Simulation summary

formula  space group  system  theory  remark  result  experiment
K3Ca2SbO6  C2/m, no. 12  -  r2SCAN  -  shear modulus 48 GPa; Young modulus 119 GPa  -
VCo  Pm-3m, no. 221  -  r2SCAN  -  crystallographic density D_x 7.57 g/cc; formation energy with respect to competing phases -48 meV atom⁻¹; E_coh per atom 4.85 eV atom⁻¹; DOS at E_F 0.42 per eV per atom  -
HoTiSi  P4/nmm, no. 129  -  r2SCAN+DMFT at 600 K with a fixed double counting  4f levels left out  magnetic-ion PDOS normalized to the total DOS at the poorer DMFT gap edge (0 when the gap is absent or determined by a wide band) 0.00 %  -
β-BiFeO3  Pnma  (120) surface  r2SCAN+U  -  ionization energy 5.7 eV  -
NdVO3  P21/m, no. 11  -  r2SCAN+U  -  V/N 12 Å³/atom  NdVO3 (Pm-3m): volume 11.77 Å³/atom (diffraction)
(1 1 1)-oriented CsCl-type CaHg surface  -  -  r2SCAN  -  surface formation energy 0.8 J m-2  -
Cd4TeSe3  Pmm2, no. 25  gap: HSE06, wavelength: 589, thickness: 500  an independent-particle absorption spectrum (r2SCAN, shifted to HSE06's gap)  -  computed blueshift of the optical absorption onset from the electronic band gap 0.16 eV; index of refraction at 589 nm 2.74; optical anisotropy Δn (589 nm) 0.034  -
beta-manganese(II) pyrovanadate  C2/m, no. 12  -  r2SCAN+U  -  shear modulus 34 GPa; Young modulus 92 GPa  -
MgFeCrO4  Imma, no. 74  -  HSE06  -  largest local moment 4.05 μ_B; magnetization 0.32 T; lowest energy among non-FM spin configurations, referenced to FM -34 meV per magnetic atom  -
La2MnSb4  P-4m2, no. 115  -  r2SCAN  -  B_0 56 GPa  -
(1 0 0)-oriented Ta6Cu8Be15 surface  Fm-3m, no. 225  -  r2SCAN  -  surface formation energy 2.8 J m-2  -
BaAuO2  C2/m, no. 12  -  AFQMC on cohesion (against r2SCAN)  -  AFQMC correction to the cohesive energy -0.09 eV atom⁻¹  -
SrCaAl4O8  Imm2, no. 44  -  r2SCAN  -  shear modulus 54 GPa; Young modulus 137 GPa  -
Sm3Mg2Al  P4/mmm, no. 123  -  r2SCAN  -  V/N 27 Å³/atom  -
TbCoSn2  P21/m, no. 11  -  r2SCAN  -  shear modulus 33 GPa; Young modulus 87 GPa  -
SrCa2O3  Immm  -  HSE06  -  computed energy gap 5.1 eV  -
iron monoxide  C2/c, no. 15  -  r2SCAN+U+rVV10  -  crystallographic density D_x 5.86 g/cc; formation energy with respect to competing phases 2 meV atom⁻¹  FeO (cubic, Fm-3m): density 6 g/cm³ (298 K)
ZnGa2SiP4  I-42m  -  r2SCAN  -  crystallographic density D_x 3.78 g/cc; formation energy with respect to competing phases 1 meV atom⁻¹; E_coh per atom 3.63 eV atom⁻¹  -
Sc4AuAl3  P4/mmm  -  the RPA on the bulk modulus (on r2SCAN's orbitals)  -  random phase approximation (RPA) bulk modulus B 86.3 GPa  -
HfCuSiAs  P4/nmm, no. 129  -  derived from the RPA on the volume (on r2SCAN's orbitals)  -  density calculated in the random-phase approximation 9.00 g/cc  -
Si3As4  P-43m, no. 215  -  r2SCAN, under hydrostatic pressure  -  bulk modulus K under hydrostatic loading 65.9 GPa  -
CeNi4Ga  Cmmm  -  r2SCAN  -  computed energy gap 0.0 eV  -
Pt5SnP  P4/mmm, no. 123  -  r2SCAN  -  E_f -0.4 eV atom⁻¹  -
Sn5W8O22  P63/m, no. 176  -  r2SCAN+U  -  magnetization M 0.0 Bohr magnetons per atom  -